Computed values

| crystal | symmetry | system | observed | method | remark | result |
|---|---|---|---|---|---|---|
| rhombohedral Sc2In2N | No. 166 | - | - | PBEsol | - | basal-plane resistivity scaling figure of merit (ρ_0λ) 9.154 10⁻¹⁶ Ω m²; c-axis resistivity scaling figure of merit (ρ_0λ) 39.14 10⁻¹⁶ Ω m²; polycrystalline Poisson's ratio ν (Hill average) 0.377 |
| trigonal Sr2CdI6 | No. 162 | - | - | PET-OMat-S+D3(BJ) (machine-learned potential) | - | bulk modulus K 13 GPa |
| cubic LuCu2In | No. 225 | same cell size and shape as LuAu2In | - | TM | - | electronic density of states near the Fermi level (within about 0.2 eV) 0.396 states/eV per atom; mean Fermi velocity ⟨v_F⟩ 6.958 10⁵ m/s |
| tetragonal WMo2Re | No. 123 | - | - | LDA | - | average volume per atom 14.9 A^3/atom |
| rhombohedral MgSc2C | No. 166 | same cell size and shape as MgSc2O | - | HSE12s | - | calculated energy gap 0.00 eV |
| AgSbSn2 | P4/mmm | - | - | SCAN+rVV10 | doubtful: it includes the strain energy of another functional's geometry | formation energy 0.19 eV/atom |
| chalcopyrite ZnSnP2 | No. 122 | - | band gap 1.68 eV | HSE06 | - | calculated energy gap 1.68 eV |
| tetragonal Mg2TiRh4In | No. 123 | - | - | PBEsol | - | C44 91.72 GPa; polycrystalline Poisson's ratio ν (Hill average) 0.289; polycrystalline longitudinal elastic wave velocity v_l 5.627 km s⁻¹; aggregate shear-wave velocity V_S 3.063 km s⁻¹; Debye temperature derived from elastic moduli 414.1 K |
| Y2ZnIn | P4/mmm | +2.4% uniaxial strain along [001], other dimensions held | - | MS0 | - | electronic density of states near the Fermi level (within about 0.2 eV) 0.685 states/eV per atom; mean Fermi velocity ⟨v_F⟩ 3.686 10⁵ m/s; E(ε) − E(0) 3.445 meV/atom; uniaxial stress σ (positive in tension) 2.056 GPa |
| tetragonal LiGaS2 | No. 122 | same cell size and shape as LiAlS2 | - | r2SCAN | - | static ε_r 7.3 |
| hexagonal SrAuGe | No. 187 | - | - | HSE06 | doubtful: differences from other cells or methods may come from unequal k-meshes, smearings or other settings; without LO-TO splitting | highest Γ-point phonon frequency 166 cm^-1 |
| tetragonal AgCu2I4 | No. 111 | - | - | PBEsol | - | formation energy -0.34 eV/atom |
| orthorhombic KRb3Pd2H4 | No. 38 | - | - | r2SCAN | - | average volume per atom 23.0 A^3/atom |
| Cu2CdPbS4 | I-42m | - | - | PET-MAD-S 1.6 (machine-learned potential) | - | G_Hill 21.91 GPa; E_Hill 59.28 GPa; C11 82.32 GPa; C12 58.08 GPa; C13 59.50 GPa; C33 86.69 GPa |
| tetragonal Ge3Si2 | No. 141 | - | - | MACE-MPA-0 (machine-learned potential) | - | average volume per atom 22.0 A^3/atom |
| tetragonal KRbLiVTe4 | No. 82 | - | - | r2SCAN | without LO-TO splitting | highest Γ-point phonon frequency 312 cm^-1 |
| tetragonal Hf5Ag | No. 123 | - | - | HSE06 | - | average volume per atom 21.9 A^3/atom |
| GaAl3As2PSb | Pm | - | - | r2SCAN+rVV10 | doubtful: it includes the strain energy of another functional's geometry | formation energy -0.44 eV/atom |
| tetragonal Hf4ZnGa | No. 97 | - | - | PBEsol | - | C33 155.0 GPa; C44 64.85 GPa; unscreened plasma energy averaged over polarisation directions 3.362 eV; Drude ħω_p (ab-plane component) 2.293 eV; Drude ħω_p (c-axis component) 4.837 eV; (ρλ)_avg over directions 16.49 10⁻¹⁶ Ω m² |
| cubic Ba2HoSbO6 | No. 225 | biaxial ε_∥ = -1.5%, (001) plane | - | HSE06 | not the ground state | calculated energy gap 5.56 eV |
| CoZnSi | P21/m | - | - | HSE06 | - | formation energy -0.06 eV/atom |
| triclinic RbLi2BiBr3Cl3 | No. 1 | biaxial ε_∥ = -1%, (100) plane | - | r2SCAN | - | calculated direct band gap 4.074 eV |
| Al3GaP2As2 | Pmm2 | - | - | PBEsol | - | formation energy -0.46 eV/atom |
| NbIrSi | F-43m | - | - | optB88-vdW | - | formation energy -0.66 eV/atom |
| 2H-WTe2 | - | biaxial ε_∥ = +1.6%, (0001) plane | - | LDA | without LO-TO splitting | highest Γ-point phonon frequency 243 cm^-1 |
| orthorhombic TcPd2PtO6 | No. 65 | - | - | r2SCAN | - | D_calc 8.913 g cm⁻³; mean distance to the closest neighbouring atom 2.016 Å; unit-cell parameter a 6.849 Å; lattice constant b 10.08 Å; cell length c 3.249 Å; average of the 4 shortest interatomic distances from the Tc site 2.042 Å |
| trigonal CaLuNi2As2 | No. 164 | - | - | PET-OMat-S (machine-learned potential) | - | bulk modulus K 87 GPa |
| cubic ThO2 | No. 225 | - | band gap 5.5 eV (approximate) | RS-DDH | - | calculated energy gap 6.50 eV |
| orthorhombic MgZn3Te3Se | No. 38 | - | - | SevenNet-l3i5 (machine-learned potential) | - | Debye temperature derived from elastic moduli 208.9 K |
| trigonal ZrNbMo4 | No. 164 | same cell size and shape as WNbMo4 | - | HSE06 | without LO-TO splitting | highest Γ-point phonon frequency 293 cm^-1 |
| hexagonal EuZnSi | No. 194 | - | - | r2SCAN | - | lowest zone-center optical phonon frequency (negative if imaginary) 82.04 cm^-1 |
| tetragonal NbAg4 | No. 87 | biaxial ε_∥ = -2%, (001) plane | - | PET-OMAD-S (machine-learned potential) | without LO-TO splitting | highest Γ-point phonon frequency 192 cm^-1 |